| compound | symmetry | case | functional | remark | result | expt. |
|---|---|---|---|---|---|---|
| tetragonal USbS(100) surface | P4/nmm | thickness t = 10.0 Å | DFT-LDA | - | density of states within about 0.2 eV of the Fermi energy 2.038 states/eV per atom; electron spin polarization in an energy window around EF 85.20 %; largest atomic spin magnetic moment 1.944 Bohr magnetons | - |
| Ca2MgZn3 | P63/mmc | - | rev-vdW-DF2 | - | density of states within about 0.4 eV of the Fermi energy 0.562 states/eV per atom | - |
| cubic CsBH4(001) surface | F-43m | thickness t = 10.8 Å | DFT-LDA | - | electron affinity 1.3 eV | - |
| BiSbS2I2 | Pmn21 | sheet, 1 layer | r²SCAN+D3(BJ) | - | average nearest-neighbor distance 2.736 Å; thickness excluding van der Waals radii 6.973 Å; unit cell dimension a 4.116 Å; lattice parameter b 10.47 Å | - |
| LaMnSbO6 | P312 | (11-20) surface, 10.2 Å film | DFT (PBEsol) | - | surface formation energy 1.2 J/m² | - |
| hawleyite (CdS) | - | Lu_Cd, on 1 of 16 sublattice sites | r2SCAN meta-GGA | - | unit cell dimension a 5.913 Å; average distance from the dopant site to its 4 nearest neighbors 2.556 Å; atomic volume change ΔΩ/Ω0 1.804 % | - |
| orthorhombic MgZn2O3 | Pmn21 | neutral Zn_Mg, 48-atom simulation cell, with respect to the elemental phases | r2SCAN meta-GGA | - | E_form 2.4 eV | - |
| monoclinic TaPt2Se5Te | Cm | S_Te, on 1 of 6 sublattice sites | SG4 | doubtful: it includes the strain energy of another functional's geometry | energy of substitution -0.8 eV | - |
| monoclinic Bi2Sb4SeTe8 | Cm | two-dimensional crystal, 2L | HSE06+D3 | - | average nearest-neighbor distance 2.970 Å; thickness excluding van der Waals radii 17.80 Å; mean layer spacing 10.34 Å | - |
| rhombohedral Y3AlO6 | R-3 | neutral Y_i, 40 atoms/cell | DFT (PBEsol) | - | total spin moment per cell 1 Bohr magnetons; largest atomic spin magnetic moment 0.073 Bohr magnetons | - |
| trigonal Si2Te3 | P-31m | two-dimensional crystal, 2L | DFT-LDA | - | work function φ 4.8 eV | - |
| cubic Cs2LiCoC6N6 | Fm-3m | neutral V_Cs, 32-atom simulation cell, with respect to the elemental phases | DFT (PBEsol) | - | E_form 5.4 eV | - |
| thortveitite (Sc2Si2O7) | - | Cr_Sc, on 1 of 8 sublattice sites | LDA+U | - | total spin moment per cell 3 Bohr magnetons; largest atomic spin magnetic moment 2.891 Bohr magnetons | - |
| tetragonal MgLi2SiS4 | I-42m | - | DFT (PBEsol) | - | unit cell dimension a 5.373 Å; density 2.048 g/cc; average nearest-neighbor distance 2.242 Å; average nearest-neighbor distance around S (CN = 4) 2.346 Å | - |
| monoclinic Ta9Nb2(110) surface | C2/m | thickness t = 8.9 Å | r²SCAN+SOC | - | density of states within about 0.2 eV of the Fermi energy 1.167 states/eV per atom | - |
| orthorhombic Nb2Tl5S4Cl9 | Immm | Cd_Tl (6-fold site), on 1 of 10 sublattice sites | r2SCAN meta-GGA | - | unit cell dimension a 7.121 Å; lattice parameter b 8.965 Å; unit-cell parameter c 16.18 Å; average distance from the dopant site to its 6 nearest neighbors 2.709 Å; atomic volume change ΔΩ/Ω0 -3.311 % | - |
| orthorhombic Ta2O5 | Cmmm | - | HSE06 hybrid DFT | - | calculated max. energy gap near EF 3.663 eV; calculated E_LUMO − E_HOMO 3.663 eV | Ta2O5 (Amm2): band gap 4.0 eV (powder, diffuse reflectance) |
| monoclinic HfSbTe | C2/m | neutral V_Te, 30 atoms/cell | r2SCAN meta-GGA | - | density of states within about 0.4 eV of the Fermi energy 0.238 states/eV per atom | - |
| orthorhombic Hf5ZrMnZn5 | Imm2 | - | DFT (PBEsol) | - | volume 17 Å^3/atom | - |
| Pt3Cu4 | I4/mmm | (001) surface, 12.1 Å film | r2SCAN meta-GGA | - | work function φ 5.7 eV | - |
| orthorhombic Lu2TiO5(001) surface | Cmcm | thickness t = 15.4 Å | HSE03 | doubtful: it includes the strain energy of another functional's geometry | surface formation energy 1.4 J/m² | - |
| rhombohedral TeO3 | R-3c | - | DD-RSH-CAM | - | calculated max. energy gap near EF 4.163 eV; calculated E_LUMO − E_HOMO 4.163 eV | band gap 3.25 eV (VF3-type rhombohedral (phase I, beta-TeO3), powder) |
| Mg3IrAu2 | P4/mmm | In substituting for Mg (next to 4 Au, 4 Ir and 6 Mg), 1 in 12 | r2SCAN meta-GGA | - | unit cell dimension a 3.185 Å; unit-cell parameter c 9.858 Å; average distance from the dopant site to its 14 nearest neighbors 2.974 Å; atomic volume change ΔΩ/Ω0 0.958 % | - |
| orthorhombic Hf3Ti2W | Cmmm | - | r²SCAN+SOC | - | volume 19 Å^3/atom | - |